Computed values

When a (010)-oriented Co4Pt3 surface (Cmmm) (slab: large) is calculated with RPBE, the DFT (RPBE) adsorption energy for H* is -0.23 eV, the CO adsorption energy using the revised PBE functional of Hammer, Hansen and Nørskov is -1.19 eV and the ΔE_H* − ΔE_CO* from RPBE is 0.96 eV. When selenious anhydride (P212121) is calculated with r2SCAN+D4, the rigidity modulus is 17 GPa and the Young modulus is 40 GPa. When P on S's site in CuGaSnSeS3 (P1) is calculated with r2SCAN, against HSE06's band edges, the E_C − E_D is 1.61 eV, the E_A − E_V is 1.02 eV and the depth of the deepest CTL from the closest band edge is 0.88 eV. When YCuO2 (Pnma) (spin-unpolarized) is calculated with r2SCAN+U, the volume is 14.4 Å³ per atom. We ran DD-r2SCANH with spin-orbit coupling on SrCa2Al2N4 (Cc) and found that its bandgap difference (lowest direct − fundamental, DD-r2SCANH) is 0.00 eV. When interstitial Cu in Cd14GeSe16 (I-42m) is calculated with r2SCAN+rVV10 (remark: may include the filling of a band), the binding energy of a single interstitial Cu atom is 0.30 eV. When CsNb3O7 (Pnma) is calculated with DFT (r2SCAN), the formation energy per atom is -2.71 eV per atom. When Zr5ZnSb3 (P63/mcm) is calculated with DFT (r2SCAN), the rigidity modulus is 75 GPa and the Young modulus is 187 GPa. When Mg5Zn7O12 (Pm) is calculated with r2SCAN+rVV10, the calculated energy gap is 2.35 eV. We ran r2SCAN+U on SrCu2O4 (I41/a) and found that its volume is 12.0 Å³ per atom. When brownmillerite-type Sr2Fe2O5 (Ima2) is calculated with DFT (r2SCAN), the volume is 13.5 Å³ per atom. Measurements on Sr2Fe2O5 (Ima2) find a volume of 13.57 Å³/atom (diffraction). When a (112)-oriented TaIr surface (P4/mmm) is calculated with DFT (r2SCAN), the electron work function is 3.93 eV.